Calculations on Pt4TiBa (F-43m) with PBE (remark: doubtful: it includes the strain energy of another functional's geometry) yield an E_form of -0.38 eV/atom.
Calculations on TlCsCl3 (Fm-3m) (-3% biaxial strain in the (001) plane) with PBEsol yield an atomic volume of 31.9 Å³/atom.
Calculations on MoWO6 (P2_1) (+2.4% biaxial strain in the (001) plane) with PBE yield a calculated VBM–CBM gap of 1.21 eV.
Calculations on Li3Sb (Pm-3m) with PET-OMat-S (machine-learned potential) yield an atomic volume of 18.3 Å³/atom. Measurements on Li3Sb (Fm-3m) find a volume of 17.64 Å³/atom (diffraction).
Calculations on CrWN2 (P3m1) (on the lattice of WMoN2) with PBEsol yield a calculated VBM–CBM gap of 0.00 eV.
With MS2, we obtain for Mo2TiSi2C5 (R3m) an atomic volume of 11.8 Å³/atom.
With r²SCAN, we obtain for InGaP2 (P-4m2) an atomic volume of 22.9 Å³/atom.
Calculations on B1 RbCl with HSE06 yield a calculated minimum direct energy gap of 6.391 eV. Measurements on it find a band gap of 8.3 eV.
With LDA, we obtain for ZrTaGe2 (Pmm2) (at 5 GPa) a density of states within about 0.2 eV of the Fermi energy of 0.477 states/eV per atom.
Calculations on NbMo3Se8 (Imm2) with rev-vdW-DF2 yield an atomic volume of 21.4 Å³/atom.
Calculations on MgSiN2 (R3m) (+1.5% biaxial strain in the (0001) plane) with PBE yield a lowest ω_opt(Γ) (< 0 if imaginary) of 208.8 cm^-1.
Calculations on NiWSi (Amm2) (at 12 GPa) with PBEsol yield a density of states within about 0.4 eV of the Fermi energy of 0.569 states/eV per atom.